When SnSi₂ (Fm-3m, cubic) is calculated with PW91, the D(E) averaged from about 0.2 eV below to about 0.2 eV above E_F is 0.605 states/eV per atom, the mean carrier speed at the Fermi energy is 10.47 10⁵ m/s and the E − E(P-3m1) is 551.4 meV atom⁻¹.
We ran r2SCAN on hafnium germanate (P-42₁m, tetragonal) (remark: without LO-TO splitting) and found that its highest optical phonon frequency at Γ is 836 cm-1.
In the lab, unstrained Fe0.5Ni0.5 (alloy, Fm-3m) shows an ordered moment of 2.6 μB (for Fe, neutron diffraction and magnetometry). When FeNi (R-3m, rhombohedral) (+1.5% biaxial strain in the (0001) plane) is calculated with r2SCAN, the D(E) averaged from about 0.2 eV below to about 0.2 eV above E_F is 0.912 states/eV per atom, the mean carrier speed at the Fermi energy is 3.641 10⁵ m/s, the near-E_F spin polarization is -71.03 % and the maximum spin magnetic moment on a single atom is 2.867 μ_B.
In the lab, ZrN (Fm-3m) shows a volume of 11.99 Å³/atom (diffraction). When zirconium mononitride (P6₃/mmc, hexagonal) is calculated with MACE-MPA-0 (machine-learned potential), the mean atomic volume is 12.3 A^3/atom.
When AlScSi₂O₇ (C2, monoclinic) (+1.5% biaxial strain in the (100) plane, other dimensions held) is calculated with GLLB-SC, the effective mass of electrons is 0.68 m_e.
Measurements on BiMnO3 (monoclinic perovskite, C2) find an ordered moment of 3.2 μB (for Mn, 20 K, neutron powder diffraction). When BiMnO3 (R3m) is calculated with PBE, the D(E) averaged from about 0.2 eV below to about 0.2 eV above E_F is 0.131 states/eV per atom, the near-E_F spin polarization is 99.99 % and the maximum spin magnetic moment on a single atom is 3.681 μ_B.
When Li₃Na₂F₅ (I4/mmm, tetragonal) (-1.5% biaxial strain in the (001) plane) is calculated with PBEsol, the effective mass of electrons is 0.79 m_e.
When SbFeO₂F₂ (C2/c, monoclinic) (+1% biaxial strain in the (100) plane) is calculated with LDA, the theoretical min. direct gap is 0.709 eV.